DFT results

trigonal GeSi4C4Sn [P3m1], biaxial ε_∥ = -1.6%, (11-20) plane by DFT (PBE) -> density of states within about 0.2 eV of the Fermi level 0.129 states/eV per atom, energy relative to the unstrained cell 7.135 meV/atom, mean in-plane stress, positive in tension -4.957 GPa
orthorhombic titanium monosilicide (TiSi) [Cmmm] by DFT-LDA -> density of states within about 0.2 eV of the Fermi level 0.524 states/eV per atom
AlB2-type yttrium diboride, -1.5% [1-100] uniaxial strain by DFT (PBEsol) -> density of states within about 0.2 eV of the Fermi level 0.332 states/eV per atom, mean Fermi velocity 6.054 10⁵ m/s, energy relative to the unstrained cell 3.361 meV/atom, uniaxial stress, positive in tension -5.676 GPa
cubic KLaNbRuO6 [F-43m], +1.5% [111] uniaxial strain by DFT (PBEsol) (remark: doubtful) -> density of states within about 0.2 eV of the Fermi level 0.360 states/eV per atom, spin polarisation near the Fermi level -45.38 %, largest spin moment on one atom 0.627 μB
tetragonal LaYNi2Se6 [P4/mmm] by DFT (PBE) -> density of states within about 0.2 eV of the Fermi level 0.589 states/eV per atom
hexagonal TaSeTe [P-6m2] by DFT-LDA -> density of states within about 0.2 eV of the Fermi level 1.036 states/eV per atom
tetragonal Ni2Zn2SbAs [P4mm], -0.5% [001] uniaxial strain by optB88-vdW -> density of states within about 0.2 eV of the Fermi level 0.445 states/eV per atom
orthorhombic PdAg3 [Cmmm] by DFT-LDA -> density of states within about 0.2 eV of the Fermi level 0.306 states/eV per atom, mean Fermi velocity 8.821 10⁵ m/s
hexagonal molybdenum monophosphide (MoP) [P-6m2], biaxial ε_∥ = +1%, (10-10) plane by vdW-DF-cx -> density of states within about 0.2 eV of the Fermi level 0.386 states/eV per atom, mean Fermi velocity 6.237 10⁵ m/s, energy relative to the unstrained cell 4.034 meV/atom, mean in-plane stress, positive in tension 4.615 GPa
hexagonal copper monoselenide (CuSe) [P63/mmc], starting prototype: NiAs by PBE+D4 -> density of states within about 0.2 eV of the Fermi level 0.644 states/eV per atom, mean Fermi velocity 5.367 10⁵ m/s
rutile tungsten(IV) oxide by r2SCAN meta-GGA -> density of states within about 0.2 eV of the Fermi level 0.242 states/eV per atom
HfNbS4, two-dimensional crystal, biaxial in-plane strain ε = +2% by WC -> density of states within about 0.2 eV of the Fermi level 0.482 states/eV per atom
Nb3Au [Pm-3n] by WC (remark: doubtful: the average over energy may be far from the value at the Fermi level itself, and can even change the other way) -> density of states within about 0.2 eV of the Fermi level 1.469 states/eV per atom
tetragonal TaNi2 [I4/mmm] by r2SCAN meta-GGA -> density of states within about 0.2 eV of the Fermi level 0.400 states/eV per atom, mean Fermi velocity 4.447 10⁵ m/s
CrB-type strontium monosilicide by r2SCAN meta-GGA -> density of states within about 0.2 eV of the Fermi level 0.295 states/eV per atom, mean Fermi velocity 3.916 10⁵ m/s
tetragonal IrNi2AgAl4 [P4/mmm] by PW91 -> density of states within about 0.2 eV of the Fermi level 0.422 states/eV per atom
tetragonal distrontium iridium tetroxide (Sr2IrO4) [I4/mmm], fixed Sr2HfO4 cell by MS2 -> density of states within about 0.2 eV of the Fermi level 0.405 states/eV per atom, spin polarisation near the Fermi level -69.33 %, largest spin moment on one atom 0.720 μB; vs observed: unstrained Sr2IrO4 (single-layer Ruddlesden-Popper, tetragonal, I41/acd): ordered moment 0.29 μB (for Ir, neutron powder diffraction)
bcc molybdenum by r²SCAN+rVV10 -> density of states within about 0.2 eV of the Fermi level 0.559 states/eV per atom, mean Fermi velocity 8.374 10⁵ m/s, Drude plasma energy (mean over directions) 8.676 eV, resistivity times mean free path, ρλ (mean over directions) 6.239 10⁻¹⁶ Ω m²; vs observed: plasma energy 7.2 eV (295 K, Drude fit); Mo (Im-3m): product of resistivity and mean free path 6.2 10⁻¹⁶ Ω m² (film, 295 K, by Fuchs' model, Fuchs-Sondheimer fit of resistivity against thickness)
monoclinic Si5C3 [Pm], under 6 GPa by LAK -> density of states within about 0.2 eV of the Fermi level 0.214 states/eV per atom
Co2Ni2GeSi3 [Pm] by r2SCAN meta-GGA -> density of states within about 0.2 eV of the Fermi level 0.356 states/eV per atom
cubic Be4ReGa [F-43m], +3% [111] uniaxial strain by r2SCAN meta-GGA -> density of states within about 0.2 eV of the Fermi level 0.476 states/eV per atom
VTe2, sheet by DFT (PBE) (remark: doubtful) -> density of states within about 0.2 eV of the Fermi level 0.626 states/eV per atom, largest spin moment on one atom 0.697 μB
rhombohedral HfNbN2 [R-3m] by PW91 -> density of states within about 0.2 eV of the Fermi level 0.341 states/eV per atom, mean Fermi velocity 8.214 10⁵ m/s
monoclinic Na6ZnSn2 [C2/m], (010) biaxial strain, ε_∥ = -2.4%, ε_⊥ = 0 by DFT (PBEsol) -> density of states within about 0.2 eV of the Fermi level 0.096 states/eV per atom
hexagonal LiZnB2 [P-6m2], under 6 GPa by DFT (PBEsol) -> density of states within about 0.2 eV of the Fermi level 0.144 states/eV per atom
monoclinic TiNiGe2Si2 [C2], under 10 GPa by DFT-LDA -> density of states within about 0.2 eV of the Fermi level 0.528 states/eV per atom
monoclinic Ni2PAsSe6 [Cm] by rev-vdW-DF2 -> density of states within about 0.2 eV of the Fermi level 0.710 states/eV per atom
sobolevskite (PdBi), fixed PdTe cell by vdW-DF-C09 -> density of states within about 0.2 eV of the Fermi level 0.434 states/eV per atom, mean Fermi velocity 8.961 10⁵ m/s
hexagonal ZrCoP [P-62m] by revTPSS -> density of states within about 0.2 eV of the Fermi level 0.633 states/eV per atom
tetragonal MoTiN2 [P4/mmm] by DFT (PBEsol) -> density of states within about 0.2 eV of the Fermi level 0.571 states/eV per atom, mean Fermi velocity 5.614 10⁵ m/s, shear modulus (Hill average) 135.9 GPa, Young's modulus (Hill average) 358.7 GPa, elastic constant C11 491.4 GPa, elastic constant C12 357.4 GPa
monoclinic Ta2TiVC4 [P2/m], biaxial ε_∥ = +3%, (001) plane by DFT (PBEsol) -> density of states within about 0.2 eV of the Fermi level 0.419 states/eV per atom, energy relative to the unstrained cell 34.03 meV/atom, mean in-plane stress, positive in tension 17.34 GPa
monoclinic ZrTi2PtSi4 [Pm], +1.5% [010] uniaxial strain by DFT (PBE) -> density of states within about 0.2 eV of the Fermi level 0.449 states/eV per atom, energy relative to the unstrained cell 1.116 meV/atom, uniaxial stress, positive in tension 1.682 GPa